Simulation summary

Experimentally, CaB2SnO6 (R-3) has a volume of 10.96 Å³/atom (diffraction). We ran DFT-PBE on dolomite-type CaB2SnO6 and found that its V/N is 11 A^3/atom.
When Au2SrSnO4 [P-3m1, #164] (+3.6% biaxial strain in the (10-10) plane) is calculated with SevenNet-l3i5 (machine-learned potential), the V/N is 18 A^3/atom.
We ran PET-OMat-S (machine-learned potential) on CuBS2 [R3m, #160] and found that its V/N is 15 A^3/atom.
When CdCoF4 [Cmmm, #65] (spins alternating (110) planes) is calculated with DFT-PBEsol, the V/N is 13 A^3/atom.